## TiOF (space group P41212)
HSE results
remark: doubtful
calculated E_gap: 1.80 eV

## Ba6K3O3P2Sb (space group C2/m, #12)
LAK results
remark: doubtful: it includes the strain energy of another functional's geometry
ΔH_f: -1.59 eV per atom

## strontium aluminate (space group P21, #4), -1.5% biaxial strain in the (010) plane
PET-OMat-S (machine-learned potential) results
volume per atom: 13.9 A^3/atom
measured: unstrained SrAl2O4 (P21): volume 13.71 Å³/atom (diffraction)

## Au5Cu5Sn2 (space group P2, #3), at 5 GPa
BEEF-vdW results
calculated E_gap: 0.00 eV

## Zr2Mo3WO16 (space group P1), +1% biaxial strain in the (001) plane
GGA-PBEsol results
calculated E_gap: 3.00 eV

## full-Heusler Pd2SbY
RPA@r2SCAN results
ΔH_f: -0.95 eV per atom

## AgAuH6Rb2 (space group I4/mmm, #139)
WC results
ΔH_f: -0.23 eV per atom

## ordered Ga0.75Al0.25P0.5As0.5 (space group Fmm2, #42)
PET-MAD-S 1.6+D3(BJ) (machine-learned potential) results
volume per atom: 21.2 A^3/atom